First-principles data

r2SCAN predicts that MgZn$_{6}$Se$_{6}$Te [#160] (remark: without LO-TO splitting) has a highest-frequency Γ mode without LO–TO splitting of 347 1/cm.
PET-OMat-S+D3(BJ) (machine-learned potential) predicts that ZrSn3SSe7 [P3m1] (remark: without LO-TO splitting) has a highest-frequency Γ mode without LO–TO splitting of 306 1/cm.
PBEsol gives ordered Hg$_{0.75}$Zn$_{0.25}$S [#160] a bulk modulus K of 63 GPa.
PBEsol predicts that BaScAgS$_{2}$Se [#63] has a mean atomic volume of 23.0 Å³/atom.
vdW-DF2 predicts that PtAg$_{3}$ [#221] (at a pressure of 4 GPa) has a mean atomic volume of 18.5 Å³/atom.
rSCAN gives Ca$_{2}$PtB [#160] a density of states N(E) averaged over approximately E$_{F}$ ± 0.2 eV of 0.774 states/eV per atom.
GFN1-xTB (tight binding) predicts that In5As4Sb [I-4] (+3.6% shear strain between [001] and [110]) has a lowest Γ-point phonon frequency excluding acoustic modes (imaginary reported as negative) of 23.14 1/cm.
GW (G₀W₀@HSE06) gives SrGeAs$_{2}$O$_{8}$ [#12] a calculated direct gap E$_{g}$,dir of 6.508 eV.
PET-MAD-S 1.6 (machine-learned potential) gives Cu2ZnSnSe4 [I-42m] a mean atomic volume of 23.2 Å³/atom. When it is measured, the volume is 22.93 Å³/atom (diffraction).
PET-OMat-S (machine-learned potential) predicts that Au$_{2}$CuAl [#65] has a modulus of rigidity (Hill average) of 25.82 GPa, a Hill-averaged Young's modulus of 72.61 GPa, a ν$_{H}$ of 0.406, a longitudinal sound speed in the polycrystalline material of 3.554 km/s, a transverse acoustic velocity v$_{T}$ in polycrystalline form of 1.413 km/s and a Debye temperature (elastic) of 191.0 K.
optB88-vdW gives NiAu$_{3}$Al$_{8}$ [#221] (remark: doubtful) a density of states N(E) averaged over approximately E$_{F}$ ± 0.4 eV of 0.311 states/eV per atom.
PET-OMAD-S (machine-learned potential) predicts that Ge$_{3}$C [#164] has a mean atomic volume of 16.9 Å³/atom.
PBEsol gives ScInWO6 [P-31c] a static dielectric constant ε$_{0}$ of 26.4.
TASK gives Rb$_{3}$GaH$_{6}$ [#225] a CBM effective mass of 0.38 m_0.
PBEsol gives VCrPt$_{4}$ [#47] a longitudinal sound speed in the polycrystalline material of 5.061 km/s, a transverse acoustic velocity v$_{T}$ in polycrystalline form of 2.796 km/s and a Debye temperature (elastic) of 384.9 K.
PET-MAD-S 1.6 (machine-learned potential) predicts that TaIrGe [#216] has a lowest Γ-point phonon frequency excluding acoustic modes (imaginary reported as negative) of 175.8 1/cm.
r2SCAN gives orthorhombic MgSiN2 [Pna21] (+1.6% biaxial strain in the (001) plane) a calculated band gap of 4.50 eV. Experimentally, unstrained MgSiN2 (Pna21) has a band gap of 5.6 eV (X-ray emission and absorption).
DD-r2SCANH predicts that SrSiO$_{3}$ [#221] has a calculated direct gap E$_{g}$,dir of 6.943 eV.
HSE06 gives Cu$_{2}$ZnSiO$_{4}$ [#12] a formation energy per atom of -1.54 eV per atom.
HSE06 predicts that Nb2N [P63/mmc] (on the lattice of Mo2N) has a calculated band gap of 0.00 eV. Experimentally, unstrained Nb2N (hexagonal, P63/mmc) has a band gap of 0 eV (a metal, no gap).
SCAN+rVV10 predicts that LaBiO2Se [I4mm] has a formation energy per atom of -2.23 eV per atom.
PBEsol predicts that Mg2ZnO3 [P4/nmm] (+1.5% uniaxial strain along [100]) has a mean atomic volume of 9.6 Å³/atom.
r2SCAN+rVV10+SOC gives RuSF [#156] a calculated band gap of 0.00 eV.
optPBE-vdW predicts that MgPtCuIn [#216] has an elastic constant C$_{44}$ of 57.69 GPa and a ν$_{H}$ of 0.392.